Within DFT (PBEsol), a (001) film of Sr3Rh4Zn2 (around 8 Å in thickness, indices relative to the ordered structure's axes) is found to have a unit cell dimension a of 4.321 Å, a b-axis length of 10.89 Å, a mean nearest-neighbour distance of 2.665 Å and a geometric thickness (center to center of the outermost atoms) of 6.454 Å.
MgI2 (magnesium iodide) (R-3m, rhombohedral) was studied in HSE06+D3, where its volume equals 35.3 Å3/atom. In experiments on MgI2 (P-3m1), the volume is 34.18 Å³/atom (150 K, diffraction).
Within DFT (PBEsol), MnPd4Zn3 (Pmmm, orthorhombic) is found to have a magnetic moment per atom of 0.57 μB per atom.
The neutral point defect V_Y in YCoBN (P4/nmm, tetragonal) (cell size N_atoms = 32) was studied in DFT (PBEsol), where its DOS within ~0.4 eV of E_F equals 0.490 states/eV per atom.
Al3InGe4O14 (R-3m) was studied in DFT (PBEsol), where its calculated VBM–CBM gap equals 2.17 eV.
A sheet of HfZrPtSe6 (Cm, monoclinic) (2L) was studied in HSE06 hybrid DFT, where its IP equals 5.83 eV.
Within MGGAC, the neutral point defect V_Al (site 1 of 2) in GaAl3N4 (I-42m, tetragonal) (cell size N_atoms = 40) is found to have a net spin magnetic moment per cell of 2.998 μB and a highest spin moment of any atom of 0.484 μB.
Within HSE12+SOC, the (010) surface of In3Al2P5 (C2/m) (3.7 Å film) is found to have a calculated VBM–CBM gap of 0.91 eV. When In3Al2P5 (alloy, P63mc) is measured, the band gap is 2.23 eV (nanostructure, 300 K, photoluminescence).
Within PBEsol+SOC, GdTe2 (gadolinium ditelluride) (P4/nmm, tetragonal) is found to have a highest spin moment of any atom of 6.671 μB and a maximum absolute site-resolved orbital moment m_orb of 0.198 μB.
Within HISS, RaF2 (radium fluoride) (Fm-3m, cubic) is found to have an incompressibility of 56 GPa.
The point defect In_Pd in antiperovskite Co3PdN (1 in every 8 substituted) was studied in AM05 (remark: doubtful: it includes the strain energy of another functional's geometry), where its substitution energy equals -0.38 eV.
A (010) slab of GeO2 (germania) (Cc, monoclinic) (slab thickness = 4.5 Å) was studied in DFT (PBEsol), where its surface formation energy equals 0.40 J/m².
Within HSE06 hybrid DFT, a (001) slab of ReAl12 (Im-3, cubic) (slab thickness = 7.5 Å) (remark: doubtful) is found to have a DOS within ~0.2 eV of E_F of 0.254 states/eV per atom.
Sr2Ni2Sn2N (C2/m, monoclinic) was studied in HSE06 hybrid DFT, where its DOS within ~0.2 eV of E_F equals 0.397 states/eV per atom.
Within r2SCAN+D3(BJ), the point defect I_Se (site 8 of 8) in In5Ga3Se8 (Pm, monoclinic) (1 in every 16 substituted) is found to have a calculated widest gap in the density of states around E_F of 0.795 eV and a calculated energy of the lowest unoccupied state relative to the highest occupied state of 0.000 eV.
Within HISS, a (110) slab of HfTiCu (P4/nmm, tetragonal) (slab thickness = 4.3 Å) is found to have a calculated VBM–CBM gap of 0.00 eV.
Within DFT (PBEsol), Ru2Ni (Cmcm, orthorhombic) is found to have a DOS within ~0.4 eV of E_F of 1.083 states/eV per atom.
The (001) surface of Lu5Ir2 (C2/c) (10.4 Å film) was studied in DFT (PBEsol), where its E_vac − E_F equals 3.42 eV.
The neutral point defect Zn_Hg (site 1 of 2) in HgZn3S4 (R3m, rhombohedral) (cell size N_atoms = 48) was studied in HSE06 hybrid DFT, where its mean outward NN displacement Δr around the defect equals -0.168 Å and its largest atomic shift in the host crystal equals 0.238 Å.
O substituting for N (next to 6 Ta) in Ta2Nb2CN3 (P-3m1) (8.33% O) was studied in HSE06 hybrid DFT, where its DOS within ~0.4 eV of E_F equals 0.266 states/eV per atom.
The point defect Zn_Au in L12-ordered Au3Cu (1 in every 24 substituted) was studied in r2SCAN+rVV10, where its DOS within ~0.4 eV of E_F equals 0.289 states/eV per atom.
Within r2SCAN meta-GGA, Be substituting for Mg in RbNaMg2Bi2 (P4mm) (1 in 8) is found to have a unit cell dimension a of 4.766 Å, a lattice parameter c of 8.783 Å, a doped-site bond distance d_avg, averaged over the 4 nearest neighbours of 2.818 Å and a change in cell volume per atom of -1.777 %.
A (110) slab of V2NiCu (P4/mmm, tetragonal) (slab thickness = 5.3 Å) was studied in DFT-LDA, where its DOS within ~0.2 eV of E_F equals 1.237 states/eV per atom.
A (001) slab of rocksalt gallium phosphide (slab thickness = 7.6 Å) was studied in DFT (PBEsol), where its surface formation energy equals 0.58 J/m². When GaP (F-43m) is measured, the surface energy is 2.6 J/m² (single crystal, (100) face, indentation bend fracture).
Within vdW-DF-cx, the neutral point defect F_i in Sr2HfTiO6 (C2/m, monoclinic) (30-atom supercell, referenced to the pure elements) (remark: doubtful: it includes the strain energy of another functional's geometry) is found to have an E_f of -0.43 eV.
Mn2Ni3 (C2/m, monoclinic) was studied in r2SCAN meta-GGA (remark: doubtful: the cells may be in different spin or electronic states, so their differences needn't come from the stated change), where its DOS within ~0.4 eV of E_F equals 1.151 states/eV per atom and its spin polarization P close to the Fermi level equals -18.50 %.
In2NAs (Pmc21, orthorhombic) was studied in optPBE-vdW, where its DOS within ~0.4 eV of E_F equals 0.091 states/eV per atom.
A (101) slab of CeNiSb2 (P4/nmm, tetragonal) (slab thickness = 11.8 Å) was studied in DFT (PBEsol), where its E_vac − E_F equals 4.45 eV.
Within HSE06 hybrid DFT, P substituting for As in Hf6MnAs2 (P-62m) (1 in 6) is found to have a substitution energy of -0.24 eV.
Within DFT (PBEsol), NbCoGe (P63mc) (remark: doubtful: the average over energy may be far from the value at the Fermi level itself, and can even change the other way) is found to have a DOS within ~0.2 eV of E_F of 0.275 states/eV per atom.
ZrAg4 (Immm) was studied in r2SCAN meta-GGA, where its DOS within ~0.2 eV of E_F equals 0.432 states/eV per atom.
The point defect Cd_Ga (site 4 of 4) in InGa4Al3As8 (Pm, monoclinic) (1 in every 16 substituted) was studied in BEEF-vdW, where its calculated widest gap in the density of states around E_F equals 0.745 eV and its calculated energy of the lowest unoccupied state relative to the highest occupied state equals 0.000 eV.